DFT results

- Hg2ZnS2Se [P3m1, trigonal]: PW91 volume 25.8 Å³ per atom
- Zr2GeO6 [Immm, orthorhombic]: GGA-PBEsol volume 10.3 Å³ per atom
- TlSe-type TlS, at 8 GPa: PET-OMat-S (machine-learned potential) volume 22.6 Å³ per atom; vs observed: TlS (I4/mcm) at ambient pressure: volume = 25.76 Å³/atom (diffraction)
- CoNi3Si8 [Cmmm], +0.5% biaxial strain in the (001) plane: GFN1-xTB (tight binding) volume 14.6 Å³ per atom